Calculations on HfSnPt2Se8 (P2/m) (-1.5% biaxial strain in the (001) plane) with HSE06 yield a computed smallest direct gap of 1.507 eV.

With HSE06@PBE, we obtain for cubic hafnium oxysulfide (P2$_1$3) (+1.5% uniaxial strain along [001]) a computed smallest direct gap of 4.854 eV.

With HSE06, we obtain for rhombohedral Cd5 Mg2 Te7 (R3m) a computed smallest direct gap of 1.861 eV.

With HSE06+D3, we obtain for ScBr2I (C2/m) (+1.2% biaxial strain in the (001) plane) a computed smallest direct gap of 3.919 eV, a hole mass (harmonic mean over directions) of 0.814 m_e, an energy relative to the unstrained cell of 1.210 meV/atom and a mean in-plane stress, positive in tension of 0.507 GPa.

With GW (G0W0 from r2SCAN), we obtain for CsCuZnSe2 (Cmme) a computed smallest direct gap of 2.944 eV.

Calculations on rhombohedral titanium nitride bromide (R-3m) with SCAN+rVV10 yield a computed smallest direct gap of 1.478 eV.

With HSE06, we obtain for tetragonal F2 Ga1 H4 Sc1 (I4/mmm) a computed smallest direct gap of 3.904 eV.

With HSE06, we obtain for InAlPSb (Pmc21) a computed smallest direct gap of 1.061 eV.

With HSE06+D3, we obtain for ScSeCl (Pmmn) a computed smallest direct gap of 2.442 eV, a shear modulus (Hill average) of 16.47 GPa, a Young's modulus (Hill average) of 40.80 GPa and a Poisson's ratio (Hill average) of 0.238.

Calculations on CO2 (P42/mnm) (at 4 GPa) with DD-RSH-CAM yield a computed smallest direct gap of 12.71 eV.

Calculations on orthorhombic copper(I) dicyanamide (Cmcm) (+2% uniaxial strain along [001]) with DSH yield a computed smallest direct gap of 5.364 eV.

With GW (G0W0 from r2SCAN), we obtain for orthorhombic molybdic oxide (Cmcm) (+2% uniaxial strain along [100], other dimensions held) a computed smallest direct gap of 1.462 eV. Experiment gives MoO3 (orthorhombic alpha-MoO3, Pnma) a smallest direct gap of 3.2 eV (nanostructure, diffuse reflectance spectroscopy).

With HSE06, we obtain for tetragonal Ba2 Cd1 O7 Sn2 (I4/mmm) (at 10 GPa) a computed smallest direct gap of 3.985 eV.

Calculations on tetragonal Cs5 Cu1 O2 Te1 (P4/mmm) with DD-r2SCANH yield a computed smallest direct gap of 2.886 eV.

With DD-RSH-CAM, we obtain for Ga2Al2NP3 (Cm) a computed smallest direct gap of 1.214 eV.

With HSE06+D3(BJ), we obtain for C2H10N2O5 (P21212) a computed smallest direct gap of 5.091 eV.

With GW (G0W0 from r2SCAN), we obtain for cubic Li1 Nb1 Ru1 Si1 (F-43m) a computed smallest direct gap of 1.837 eV.

Calculations on cubic Br3 K1 Yb1 (Pm-3m) (+0.75% biaxial strain in the (111) plane) with ωB97X (remark: 4f levels left out) yield a computed smallest direct gap of 9.589 eV, an energy relative to the unstrained cell of 0.403 meV/atom and a mean in-plane stress, positive in tension of 0.237 GPa.

With HSE06, we obtain for Al2S3 (I41md) a computed smallest direct gap of 4.263 eV, a shear modulus (Hill average) of 21.36 GPa, a Young's modulus (Hill average) of 52.84 GPa, an elastic constant C11 of 84.35 GPa, an elastic constant C12 of 11.67 GPa and an elastic constant C13 of 13.51 GPa. In experiments on Al2S3 (α, P61), the band gap is 4.1 eV (300 K).

With HSE06+D3, we obtain for InGa2TeSe2 (P3m1) (+2% biaxial strain in the (0001) plane) a computed smallest direct gap of 0.606 eV, an energy relative to the unstrained cell of 6.199 meV/atom and a mean in-plane stress, positive in tension of 1.772 GPa.

Calculations on monoclinic Bi3 In1 S1 Te5 (Cm) with DD-r2SCANH yield a computed smallest direct gap of 1.492 eV.

With PBEsol, we obtain for tetragonal dizinc titanate (+1.5% biaxial strain in the (001) plane, other dimensions held) a computed smallest direct gap of 2.348 eV. As measured, unstrained Zn2TiO4 (cubic inverse spinel, Fd-3m) has an optical gap of 3.56 eV (direct Tauc plot, phase assigned within multiphase powder, diffuse reflectance Tauc plot).

With PBEsol, we obtain for Sc2InGaN4 (Ima2) a computed smallest direct gap of 2.039 eV.

Calculations on tetragonal Cd1 Mg4 S2 Se3 (I-4m2) with PBEsol yield a computed smallest direct gap of 1.979 eV.